Simulation summary

crystal; space group; case; expt.; method; result
BaCa3Ge8; R32; -; -; DFT (PBEsol); lowest ω_opt(Γ) (< 0 if imaginary) -38.78 cm⁻¹
SnSi7; R3m; -1% biaxial strain in the (0001) plane; -; DFT (PBEsol); volume 21.2 Å^3/atom
HfRhNiCu; Pmmm; -0.8% biaxial strain in the (001) plane; -; hybrid DFT (HSE06); lowest ω_opt(Γ) (< 0 if imaginary) 123.2 cm⁻¹
BaAuSn3; I4mm; -; volume 27.75 Å³/atom (293 K, diffraction); PET-OMat-S (machine-learned potential); volume 29.5 Å^3/atom